ZrO2 in the polar orthorhombic Pca2_1 phase, (111) film at -2% biaxial strain
functional: LDA
remark: not checked against measurements
lattice constant a: 5.168 Å
lattice constant b: 4.981 Å
lattice constant c: 4.998 Å

rock-salt MgO with 4 Be for Mg in 16 formula units, one quasi-random cell, (111) film at +1% biaxial strain, space group P1, pseudocubic axes a ≤ b ≤ c
functional: GGA-PBEsol
remark: not checked against measurements; for one orientation of the dopants
lattice constant a: 4.187 Å
lattice constant b: 4.195 Å
lattice constant c: 4.219 Å
volume per formula unit: 18.50 Å³
largest deviation of a cell angle from 90°: 2.0 degrees

Pca21-phase HfO2 with yttrium on 6.25% of its cation sites, 1.56% of its O sites vacant to compensate and a further 3.12% vacant without compensation, stress-free, one quasi-random Hf30Y2O61 cell
functional: r²SCAN
remark: not checked against measurements; an electronic state is unsure
lattice constant a: 5.253 Å
lattice constant b: 5.049 Å
lattice constant c: 5.073 Å

Pca2₁ ZrO2 with 6.25% Sc on cation sites and 3.12% F on anion sites, stress-free, one quasi-random Zr30Sc2O62F2 cell
functional: LDA
remark: not checked against measurements
lattice constant a: 5.209 Å
lattice constant b: 5.013 Å
lattice constant c: 5.034 Å

strontium and tin co-doped AlN, hexagonal BN-like polymorph with planarity enforced, 4.17% and 4.17% of cation sites respectively, stress-free, one quasi-random Al44Sr2Sn2N48 cell
functional: LDA
remark: not checked against measurements
lattice constant a: 3.328 Å
lattice constant c: 4.214 Å

TiNiSi-type LaPtSn, axes b < a < c
functional: r²SCAN
lattice constant a: 7.631 Å
lattice constant b: 4.695 Å
lattice constant c: 8.099 Å
experiment: a = 7.558, b = 4.657, c = 8.053 Å (powder X-ray diffraction, on the paper's own axes)

perovskite SrZrO3 with 2 Ca for Sr in 8 formula units, one quasi-random cell, stress-free, space group P21/m, pseudocubic axes a ≤ b ≤ c
functional: GGA-PBEsol
remark: not checked against measurements
lattice constant a: 4.059 Å
lattice constant b: 4.064 Å
lattice constant c: 4.077 Å
volume per formula unit: 67.24 Å³
mean bond angle at the anions that join octahedra: 152.2 degrees
largest deviation of a cell angle from 90°: 0.9 degrees

wurtzite Al0.67Sc0.33N with Ge on 12.5% of the cation sites and compensating vacancies on 4.17% of the cation sites, stress-free, one quasi-random Al24Sc16Ge6N48 cell
functional: r2SCAN+rVV10
remark: not checked against measurements
lattice constant a: 3.271 Å
lattice constant c: 5.017 Å

In3S4 in Fd-3m
functional: r²SCAN
lattice constant a: 11.050 Å
experiment: a = 10.724 Å (diffraction)

GaN (wurtzite), Mg content 16.7% and Hf content 16.7% of cation sites, stress-free, one quasi-random Ga32Mg8Hf8N48 cell
functional: HSE
remark: not checked against measurements
lattice constant a: 3.287 Å
lattice constant c: 5.214 Å

perovskite compound PbTiO3, (001) film at +3% biaxial strain, space group Amm2, pseudocubic axes a ≤ b
functional: LDA
remark: not checked against measurements; functionals give different space groups
lattice constant a: 4.041 Å
lattice constant b: 4.041 Å
lattice constant c: 3.787 Å
volume per formula unit: 61.83 Å³
mean bond angle at the anions that join octahedra: 165.2 degrees

layered hexagonal GaN alloyed with Sc (12.5% of the cation sublattice), flat layers imposed, stress-free, one quasi-random Ga42Sc6N48 cell
functional: GGA-PBEsol
lattice constant a: 3.363 Å
lattice constant c: 4.637 Å

anatase TiO2 with 2 Sc for Ti and 1 O vacancy in 24 formula units, lowest arrangement found, stress-free, space group Pmm2, the ideal anatase cell's axes a ≤ b
functional: GGA-PBEsol
remark: not checked against measurements
lattice constant a: 3.776 Å
lattice constant b: 3.784 Å
lattice constant c: 9.672 Å
volume per formula unit: 34.56 Å³

layered hexagonal AlN alloyed with Gd (16.7% of the cation sublattice), flat layers imposed, clamped to the wurtzite phase's (0001) plane at +1% biaxial strain, one quasi-random Al40Gd8N48 cell
functional: r2SCAN+rVV10
remark: not checked against measurements
lattice constant a: 3.260 Å
lattice constant c: 4.682 Å

La:AlN (layered hexagonal, held planar, 8.33 cat.% La, full dopant columns along [0001]), stress-free, Al44La4N48 cell
functional: r2SCAN+rVV10
remark: not checked against measurements
lattice constant a: 3.423 Å
lattice constant c: 4.149 Å

rock salt Al0.75Sc0.25N with Be on 18.8% of the cation sites and compensating vacancies on 6.25% of the N sites, stress-free, one quasi-random Al27Sc12Be9N45 cell
functional: r²SCAN
remark: not checked against measurements
lattice constant a: 4.181 Å